First-principles data

Calculations on CaCuIn5 in P4/mmm with HSE06 (remark: doubtful: it includes the strain energy of another functional's geometry) yield a ΔHf of -0.2 eV per atom. Calculations on Zr₃PdPt₂Zn₃In₃ in Imm2 with HSEsol yield a theoretical E_gap of 0.0 eV. Calculations on Ti₃Te in Pm3̄n with PBEsol yield a compression modulus of 129 GPa. With PBEsol, we obtain for K₂NaBi in F4̄3m a vL (polycrystal) of 2.574 km s⁻¹, a polycrystalline transverse sound velocity of 1.399 km s⁻¹ and a Debye temperature ΘD from the average sound velocity of 143.0 K. Calculations on NbSnS2Se2 in P-6m2 with rVV10 yield a volume per atom of 23 Å3/atom. With HISS+SOC, we obtain for TaTe₄ in P4/mcc (+1.6% axial strain in the [001] direction) a theoretical E_gap of 0.0 eV. In the lab, unstrained TaTe4 (P4/mcc) shows a band gap of 0 eV (metallic, no gap). Calculations on chalcopyrite MgSiN₂ (5 GPa) with PET-MAD-S 1.6+D3(BJ) (machine-learned potential) yield a volume per atom of 10 Å3/atom. With PET-OMAD-S (machine-learned potential), we obtain for ordered GeS₀.₂Se₀.₆Te₀.₂ in R3m ((0001) in-plane biaxial strain of -1%) a volume per atom of 22 Å3/atom. With r²SCAN, we obtain for In₃NAs₂ in P3m1 ((101̄0) plane strained biaxially by +2%, remaining dimensions unchanged) an electronic DOS in a window of about ±0.2 eV centered on the Fermi energy of 0.115 states/eV per atom, an elastic strain energy of 9.249 meV per atom and an average of the two in-plane principal stresses (tension taken as positive) of 2.960 GPa. With PBEsol, we obtain for LiHfRhGe in F4̄3m a wavenumber of the lowest-lying optical phonon at the Brillouin zone centre (negative if imaginary) of 172.7 cm⁻¹, a mean electronic dielectric constant ε∞ of 17.13, an orientation-averaged phonon thermal conductivity at 300 K of 13.94 W/m-K, a Tr(κL)/3 at 300 K with zero isotopic mass variance of 15.11 W/m-K, a polarization-averaged long-wavelength refractive index of 4.139 and an optical birefringence (extraordinary minus ordinary) of 0.000. Calculations on Pt2NiGa in P4/mmm (+2.25% shear strain between [001] and [100]) with HSE12s (remark: doubtful: the cells may be in different spin or electronic states, so their differences needn't come from the stated change) yield an electronic DOS in a window of about ±0.2 eV centered on the Fermi energy of 0.196 states/eV per atom, a spin polarisation of the electronic states near the Fermi level of -18.19 %, a maximum site-projected spin moment of 1.608 μB and an elastic strain energy of -26.05 meV per atom. Calculations on TaPt₂Ag in I4/mmm (at the lattice parameters of HfPt₂Ag) with PET-OMat-S (machine-learned potential) yield a wavenumber of the lowest-lying optical phonon at the Brillouin zone centre (negative if imaginary) of 95.98 cm⁻¹. With GLLB-SC, we obtain for CaZn₃SeTeS₂ in Pmm2 (remark: doubtful) a direction-averaged hole mass mh (harmonic mean) of 0.464 m0. Calculations on Nb₂Mo₃ in R3̄m (2 GPa) with PET-OMAD-S (machine-learned potential) yield a volume per atom of 16 Å3/atom. With r2SCAN+D3(BJ), we obtain for ZrTe in P4/nmm ((001) in-plane biaxial strain of +2.4%) (remark: doubtful) a wavenumber of the lowest-lying optical phonon at the Brillouin zone centre (negative if imaginary) of 31.64 cm⁻¹. With PET-OMat-S (machine-learned potential), we obtain for ordered Pd₂Ge₀.₅Si₀.₅ in P4/mmm a Hill-averaged shear modulus GH of 40.62 GPa, a Hill-averaged Young's modulus of 111.1 GPa, a single-crystal elastic constant C11 of 182.6 GPa, a single-crystal elastic constant C12 of 128.1 GPa, a single-crystal elastic constant C13 of 120.5 GPa and a single-crystal elastic constant C33 of 163.0 GPa. With MS-PBEl, we obtain for Ni₆In₂C in Fm3̄m a ΔHf of -0.1 eV per atom. With PET-OMAD-S (machine-learned potential), we obtain for ordered Ga₀.₅Al₀.₅BAs₂ in Amm2 a compression modulus of 92 GPa. Calculations on Li₂CrOCl₅ in Cm with r²SCAN (remark: without LO-TO splitting) yield a highest-frequency Γ mode without LO–TO splitting of 1079 cm⁻¹. With r²SCAN, we obtain for BaSr2Ga in P4/mmm a volume per atom of 44 Å3/atom. With vdW-DF2, we obtain for TiZn₂Si in P4/mmm an electronic DOS in a window of about ±0.2 eV centered on the Fermi energy of 0.395 states/eV per atom, a mean carrier speed at the Fermi energy of 5.252 10⁵ m/s, a direction-averaged Drude plasma frequency of 4.879 eV, an in-plane Drude plasma frequency of 5.098 eV, an intraband plasma energy for polarisation parallel to the c axis of 4.409 eV and a (ρλ)_avg over directions of 14.50 10⁻¹⁶ Ω m². Calculations on zinc-blende CoN (-4.5% axial strain in the [110] direction) with PBEsol yield a volume per atom of 9 Å3/atom. Calculations on BaCuAg in Amm2 with rVV10 yield an electronic DOS in a window of about ±0.4 eV centered on the Fermi energy of 0.442 states/eV per atom. Calculations on NbCo₂B₂ in I4/mmm with GAM yield a volume per atom of 9 Å3/atom.